Calculated properties

## rhombohedral Al7P3As2Sb2 (space group R3m)
r²SCAN results
calculated minimum vertical band gap: 1.113 eV

## orthorhombic Eu2Ni2Ga (space group Pbam)
PBE+U results
enthalpy of formation: -0.2 eV/atom

## SmMn16Co12 (space group I-43m)
PBE results
mean atomic volume: 12 A^3/atom

## tetragonal MgCl2 (space group P42/mnm)
WC results
electron effective mass: 0.36 m_e

## AlCd2 (space group I4/mmm), on the lattice of AlAu2
PBEsol results
⟨dNN⟩: 2.760 Å
⟨d⟩ from the Cd site to its 14 NNs: 2.959 Å

## rhombohedral In5N2As3 (space group R3m), ε_[0001] = +0.8%, uniaxial
r²SCAN results
calculated band gap Eg: 0.0 eV

## rock-salt NaCl (space group Fm-3m)
WC results
calculated band gap Eg: 5.1 eV
measured: band gap = 8.97 eV

## Sm-type Li, ε_[0001] = +1%, uniaxial
BLYP results
calculated band gap Eg: 0.0 eV
measured: unstrained Li (R-3m): band gap = 0 eV (a metal, no gap)

## cubic Cs2ScTlCl6 (space group Fm-3m), biaxially strained by +1.6% in the (001) plane
HSE06 results
calculated band gap Eg: 4.7 eV

## Hf2Ti5IrSi8 (space group Pm), +1.2% biaxial strain in the (010) plane
r²SCAN+SOC results
calculated band gap Eg: 0.0 eV

## PbMgSSe (space group P63mc)
HSE06@PBE results
calculated band gap Eg: 1.9 eV

## cubic BeCu2 (space group Fd-3m)
PBE results
mean density of states in a window of roughly ±0.2 eV centred on EF: 0.490 states/eV per atom

## MoNiP2 (space group P-3m1)
PET-OMat-S (machine-learned potential) results
remark: without LO-TO splitting
highest Γ-point phonon frequency: 367 cm^-1

## InGaAl2N4 (space group P-42m), +1% biaxial strain in the (001) plane
r²SCAN+D3(BJ) results
E(ε) − E(0): 1.559 meV per atom
avg. in-plane stress (+ = tension): 2.328 GPa

## tetragonal Sr2MgWO6
PBEsol results
remark: doubtful
direction-averaged hole mass mh (harmonic mean): 1.837 m_e

## orthorhombic RuNi3Si8 (space group Cmmm), biaxially strained by -0.5% in the (001) plane
GFN1-xTB (tight binding) results
mean atomic volume: 15 A^3/atom